We ran r2SCAN on HfAlB4 [Pbam, no. 55] and found that its shear modulus μ is 166 GPa and its E is 397 GPa.
When Cu3SiO5 [Pmn2_1, no. 31] is calculated with r2SCAN, the density is 5.13 g/cc, the energy relative to competing phases is 168 meV atom⁻¹ and the atomization energy per atom is 4.75 eV per atom.
When the (1 0 0) face of CaTcSiO5 [C2/c, no. 15] is calculated with r2SCAN, the E_surf is 1.12 J/m².
We ran the learned potential PET-MAD, at its own relaxed structure and not DFT's on IrZn4 [P6_3/mmc, no. 194] and found that its mean atomic volume of the MLFF-optimized structure is 14.43 Å^3/atom, its formation energy from a machine learning potential at its own optimized geometries is -0.174 eV per atom and its ML-potential decomposition energy (negative if stable, all structures relaxed with the same potential) is 105 meV atom⁻¹.
We ran r2SCAN on TiGe5 [C2/m] and found that its V/N is 20.5 Å^3/atom.
We ran diffusion Monte Carlo on cohesion (with LDA's fixed nodes, against r²SCAN) on B4C [Cm] and found that its cohesive energy correction ΔE_coh from diffusion quantum Monte Carlo is -0.11 eV per atom.
When the (2-1-12) face of Mn3CrTe6 [P-31c, no. 163] is calculated with r2SCAN, the work function Φ is 5.03 eV.
When V5Fe2Si [Pn-3m, no. 224] is calculated with r2SCAN, the shear modulus μ is 103 GPa and the E is 245 GPa.
When the (1 1 1) face of K2Na2VMo3O12 [P4mm, no. 99] is calculated with r2SCAN, the E_surf is 0.92 J/m².
When Co2ZnSi [P-6m2, no. 187] is calculated with r2SCAN, the density is 7.64 g/cc, the energy relative to competing phases is 160 meV atom⁻¹, the atomization energy per atom is 4.01 eV per atom and the N(E_F) is 0.48 per eV per atom.
We ran r2SCAN on NbMnAuSnSi [P2_1/m, no. 11] and found that its E_f is -0.15 eV per atom.
When Lu2Co3Ru [P6_3/mmc, no. 194] (double counting: fixed, kelvin: 600) is calculated with PBEsol+DMFT at 600 K with a fixed double counting, paramagnetic, the DMFT gap in the paramagnetic phase is 0.0 eV, the m*/m_band (DMFT) is 1.60, the Sommerfeld constant per formula unit calculated within DMFT is 26.5 mJ/(mol K²), the largest long-time local moment (z component, paramagnetic DMFT) is 0.40 μB and the maximum DMFT instantaneous local moment √⟨m_z²⟩ is 1.53 μB.
When Li3Fe2(P2O7)2 [P1, no. 1] is calculated with HSE06, the total magnetic moment per atom is 0.04 μ_B/atom.
When Nb3Mn3ZnSi2 [P-6, no. 174] is calculated with r2SCAN, the V/N is 14.9 Å^3/atom.
We ran r2SCAN on MnAl2Sn [P1, no. 1] and found that its max. atomic moment is 3.25 μB, its saturation magnetization is 0.00 T, its abs((N_↑ − N_↓)/(N_↑ + N_↓)) at E_F is 0.00 % and its lowest energy among non-FM spin configurations, referenced to FM is -75 meV per magnetic atom.
When K2Nb3VO11 [P1, no. 1] is calculated with r2SCAN, the density is 4.67 g/cc, the energy relative to competing phases is 48 meV atom⁻¹ and the atomization energy per atom is 6.06 eV per atom.
When YSnON [R3m, no. 160] is calculated with r²SCAN+rVV10, the shear modulus μ is 22 GPa and the E is 58 GPa.
We ran r2SCAN on the (11-22) face of BaMgO2 [P3_121, no. 152] and found that its E_surf is 1.07 J/m².
We ran r2SCAN on Zn2InAsN4 [Pmn2_1, no. 31] and found that its V/N is 12.3 Å^3/atom.
When Pd8Pb [I4/mmm, no. 139] (double counting: fixed, bands: pbesol, kelvin: 600) is calculated with PBEsol+DMFT at 600 K with a fixed double counting, the DMFT magnetic-ion character of the band-edge states (lesser of the two edge values, 0 if there is no gap or a broad band defines it) is 0.00 %.
We ran r2SCAN on Nb3MnC [Cmcm] and found that its computed VBM–CBM gap is 0.00 eV.
When Be3P2 [I4_1/acd, no. 142] is calculated with r2SCAN, the energy relative to competing phases is -92 meV atom⁻¹.
When NiBBi [P-1, no. 2] is calculated with r²SCAN+rVV10, the E_f is -0.08 eV per atom.
We ran r2SCAN on Mn4SiB2 [C2/m, no. 12] and found that its V/N is 10.0 Å^3/atom.
When Cu4O3 [I41/amd] is calculated with r²SCAN+U, the V/N is 11.9 Å^3/atom. Experiment gives it a volume of 12.09 Å³/atom (diffraction).
We ran r2SCAN on LiBa2LaBe2(CO3)6 [C2, no. 5] and found that its V/N is 12.1 Å^3/atom.
When MgBe6C2N2 [R-3m] is calculated with r2SCAN, the K_0 is 199 GPa.
We ran PBEsol on Fe6Al9Ge [P4mm] and found that its density is 5.53 g/cc, its energy relative to competing phases is 5 meV atom⁻¹ and its N(E_F) is 0.25 per eV per atom.
When AuSn5Ge [P1, no. 1] (spin-restricted) is calculated with r2SCAN, the density is 6.85 g/cc, the atomization energy per atom is 3.38 eV per atom and the N(E_F) is 0.158 per eV per atom.
We ran PBEsol on VFeAu [P4/nmm, no. 129] and found that its shear modulus μ is 51 GPa and its E is 141 GPa.
We ran PBEsol on the (1 1 0) face of Rh2P [Fm-3m, no. 225] and found that its work function Φ is 4.88 eV.
When IrSi [P213] is calculated with r2SCAN, the shear modulus μ is 95 GPa and the E is 255 GPa.